First-principles data

tetragonal intermetallic TiAgCuAl (P4mm, #99), (110)-oriented surface, 6.0 Å thin film by TM -> DOS near EF (about ±0.2 eV) 0.901 states/eV per atom
cubic yttrium hypocarbide (Y2C) (Fd-3m, #227), (001)-oriented surface, 10.2 Å thin film by r2SCAN -> work function Φ 2.82 eV [measured: Y2C (R-3m): work function = 2.9 eV (polycrystal, photoelectron spectroscopy)]
rhombohedral intermetallic Fe3Ni (R-3m, #166), (0001)-oriented surface, 4.0 Å thin film by r²SCAN+rVV10 -> work function Φ 3.86 eV
orthorhombic Ge3Si2C3 (Fmm2, #42), neutral silicon vacancy (V_Si), vs. pure elements, 64 atoms/cell by optB86b-vdW (remark: doubtful: it includes the strain energy of another functional's geometry) -> defect formation enthalpy ΔHf 2.09 eV